DFT results

Task: estimate the DFT-PBE result for Al₇BN₈ (P3m1).
Answer: volume 10 Å3/atom

Task: estimate the DFT-PBE result for RhCoAl2 (P4/mmm).
Answer: volume 13 Å3/atom

Task: estimate the PBE+D3(BJ) result for InGaS₂ (R3m).
Answer: volume 24 Å3/atom

Q: What does DFT-PBE give for FePt2Ni (C2/m)?
A: The volume is 14 Å3/atom.

Task: estimate the DFT-PBEsol result for Ge2BiSbTe5 (Cm).
Answer: volume 31 Å3/atom

Q: What does DFT-PBE give for TiMo₃N₂ (Imm2)?
A: The volume is 12 Å3/atom.

Task: estimate the DFT-r2SCAN result for Ca₃AsPO₈ (R3m).
Answer: volume 12 Å3/atom

Task: estimate the MACE-MPA-0 (machine-learned potential) result for Zn₄TeSeO₂ (P4̄2m).
Answer: volume 18 Å3/atom

Task: estimate the DFT-PBEsol result for Ga2AlPAs2 (I-4m2).
Answer: volume 22 Å3/atom

Q: What does DFT-PBE give for LaYAl2O6 (P4/mmm)?
A: The volume is 11 Å3/atom.

Q: What does DFT-r2SCAN give for zinc-blende SiGe (F-43m)?
A: The volume is 21 Å3/atom.

Task: estimate the PBE+D3(BJ) result for MoWSe₄ (C2/m).
Answer: volume 20 Å3/atom

Task: estimate the DFT-r2SCAN result for Cs2AgInCl6 double perovskite (Fm-3m).
Answer: volume 29 Å3/atom
Measurements on it find a volume of 28.68 Å³/atom (213 K, diffraction).

Q: What does DFT-PBE give for InGaSbAs (P3m1)?
A: The volume is 30 Å3/atom.

Task: estimate the DFT-PBE result for La₂ScAlO₆ (R3̄).
Answer: volume 12 Å3/atom

Task: estimate the SevenNet-l3i5 (machine-learned potential) result for Sn₂Ge₂Hf₃SiO₁₆ (Pmm2).
Answer: volume 11 Å3/atom

Task: estimate the DFT-r2SCAN result for zinc-blende SnC (F-43m).
Answer: volume 16 Å3/atom

Task: estimate the PBE+D3(BJ) result for SnSSe (P21/m).
Answer: volume 24 Å3/atom

Q: What does DFT (LDA) give for MgZnO2 (P4/mmm)?
A: The volume is 9 Å3/atom.

Q: What does DFT-PBEsol give for NaLiNb₂O₆ (R3)?
A: The volume is 11 Å3/atom.

Task: estimate the DFT-r2SCAN result for CaSn₃SeS₃ (P4/mmm).
Answer: volume 25 Å3/atom

Task: estimate the RPBE result for ceria (CeO2) (Fm-3m).
Answer: volume 14 Å3/atom
Experiment gives it a volume of 13.20 Å³/atom (diffraction).

Task: estimate the DFT-PBE result for ZnCd2S3 (Cmc21).
Answer: volume 24 Å3/atom

Q: What does DFT-PBE give for TaPbS₂ (P6₃/mmc)?
A: The volume is 22 Å3/atom.